DFT results

crystal & space group & system & experiment & method & remark & result \\
\hline
Fe4GaAl3 & Pmmm & - & - & r²SCAN & - & atomic volume 12.8 Å³/atom \\
wolframite InTaO4 & P2/c & (010) surface & - & r²SCAN & - & ionisation energy 7.30 eV \\
CuSbS$_{3}$ & R$\bar{3}$ & - & - & r²SCAN+D4 & - & formation enthalpy -0.24 eV per atom \\
YPt$_{4}$Ag & F$\bar{4}$3m & (100) facet & - & r²SCAN+rVV10 & - & workfunction 4.90 eV \\
cubic Laves phase ScNi$_{2}$ & - & (311) facet, NM calculation & - & r²SCAN & - & surface energy per unit area 2.06 J/m² \\
AgCuTiTe$_{3}$ & C2/m & - & - & r²SCAN & - & κ$_{lat}$ along the a axis at 300 K from the phonon Boltzmann equation in r2SCAN 1.12 W/m-K; lattice thermal conductivity along the b axis at 300 K (BTE, r2SCAN) 1.95 W/m-K; κ$_{L}$ along c at 300 K (r2SCAN-BTE) 1.35 W/m-K; r2SCAN BTE mean free path Λ$_{50}$ at 50% thermal conductivity accumulation at 300 K 48.6 nm; direction-averaged phonon thermal conductivity of the isotopically pure crystal at 300 K from the Boltzmann transport equation with r2SCAN 1.50 W/m-K; four-phonon scattering fraction for heat-carrying modes at 300 K from the Boltzmann transport equation with r2SCAN 9.0 % \\
BeFe4Dy & #191 & (11-22)-oriented surface & - & r²SCAN & - & workfunction 3.85 eV \\
Hf$_{3}$O$_{3}$N$_{2}$ & Cmcm & - & - & r²SCAN & - & K$_{0}$ 194 GPa \\
Gd4Mo4O11 & Pbam & - & - & r²SCAN & without LO-TO splitting & top zone-centre optical mode 699 cm^-1 \\
orthorhombic lithium indium sulfide & - & - & - & phonons at Γ and the response to a field (r²SCAN) & - & relative permittivity ε$_{r}$ (static, AMSET input) 7.5; effective polar phonon energy 41 meV \\
ordered CdSe$_{0.2}$S$_{0.8}$ & R3m & - & - & strained cells' levels (r²SCAN, without spin-orbit coupling) & - & deformation potential constant for holes 2.1 eV \\
TbS & Fm-3m & - & volume = 20.98 Å³/atom (diffraction) & r²SCAN & - & atomic volume 21.2 Å³/atom \\
Ti$_{2}$WGe$_{2}$ & P4/mbm & - & - & r²SCAN & - & magnetization M 0.00 Bohr magnetons per atom \\
Na4TiO4 & P-1 & (01-1) surface & - & r²SCAN & - & surface energy per unit area 0.59 J/m² \\
osmium tetraphosphide & P2$_{1}$/c & - & - & r²SCAN & - & atomic volume 15.9 Å³/atom \\
Mo$_{3}$Al$_{8}$ & C2/m & (113) facet & - & r²SCAN & - & surface energy per unit area 1.79 J/m² \\
Cs$_{12}$K$_{3}$Au$_{4}$ & Im$\bar{3}$m & (210) facet & - & r²SCAN & - & surface energy per unit area 0.11 J/m² \\
Pt$_{12}$Si$_{5}$ & I4/m & - & - & r²SCAN & - & average interband ε$_{2}$ from 800 to 2500 nm 33.9; volume-normalized absorption cross-section of a small spherical particle in water, averaged over λ = 700–1350 nm 4.5 μm² per μm³; volume-normalized absorption cross-section of a small spherical particle in water, averaged over λ = 400–700 nm 15.0 μm² per μm³ \\
calcite-type FeBO3 & R-3c & - & bulk modulus = 188 GPa (synchrotron powder XRD in a diamond anvil cell at room temperature) & r²SCAN+U, Reuss's bound at 300 K & - & Reuss-averaged bulk modulus at 300 K from r2SCAN with a Hubbard U correction 181.5 GPa \\
Cu$_{2}$ZnSiSe$_{2}$S$_{2}$ & C2 & (100) facet & - & r²SCAN+rVV10 & - & ionisation energy 4.90 eV \\
Sc6In2O & P4/mmm & - & - & r²SCAN & - & formation enthalpy -1.06 eV per atom \\
Mg$_{2}$Ge$_{3}$O$_{8}$ & P4$_{3}$32 & - & - & r²SCAN & - & electronic dielectric constant 3.23; minimum optical phonon frequency at q = 0 120 cm^-1; ω$_{max}$(Γ) with LO–TO splitting 798 cm^-1 \\
CaSc4Ge3O13 & P63 & - & - & r²SCAN & - & formation enthalpy -2.88 eV per atom \\
AlHf4N3 & P63/mmc & (10-12) surface & - & PBEsol & - & workfunction 3.30 eV \\